At the r2SCANh level, MgBeS₂ in I-42d, #122 shows an E_form of -1.4 eV/atom.
According to r2SCAN+rVV10, NaCr₂Te₄ in R-3m, #166 has a B_0 of 41 GPa.
At the r2SCAN meta-GGA level, LiAl₇Ta₁₆O₄₈ in Fmmm, #69 (remark: the magnetic order is undecided) shows a net magnetic moment μ of 0.0 μB/atom.
According to r2SCAN meta-GGA, NaBa₄SiS₄ in C2, #5 has an E_form of -1.9 eV/atom.
At the r2SCAN meta-GGA level, K₅Ti₃ON₅ in Ima2, #46 shows an E_form of -1.2 eV/atom.
At the r2SCAN meta-GGA level, AgTaS₃ in Cmcm, #63 shows an E_form of -0.8 eV/atom.
According to HSEsol, Zn16Ge15Sb32Te in P-4 has an E_form of 0.0 eV/atom.
At the r2SCAN meta-GGA level, Ta₄C₅ in I4/m, #87 shows a B_0 of 264 GPa.
According to r2SCAN+U, delafossite silver ferrite in R-3m, #166 has a calculated smallest direct band-gap energy E_g,dir of 1.83 eV. As measured, AgFeO2 (R-3m) has an optical gap of 1.82 eV (3-layer polytype, powder, diffuse reflectance).
According to r2SCAN meta-GGA, KNaAs₃ in Fddd, #70 has a ρ_calc of 3.42 g/cm3 and a cohesive energy E_c of 2.57 eV/atom.
At the the study of a defect in HSE06 (with r2SCAN's lattice and size correction) level, substitutional Ge on the Al site in inverse spinel magnesium aluminum oxide in P4₁22, #91 shows a donor ionisation energy E_C − E_D calculated with HSE06 of 1.93 eV, a defect acceptor ionization energy E_A − E_V calculated with HSE06 of 5.12 eV and a HSE06 ionization energy of the deepest defect level, measured from the nearer band edge of 1.93 eV.
According to r2SCAN meta-GGA, KCr₃Ir₂S₈ in C2/m, #12 has an E_form of -0.9 eV/atom.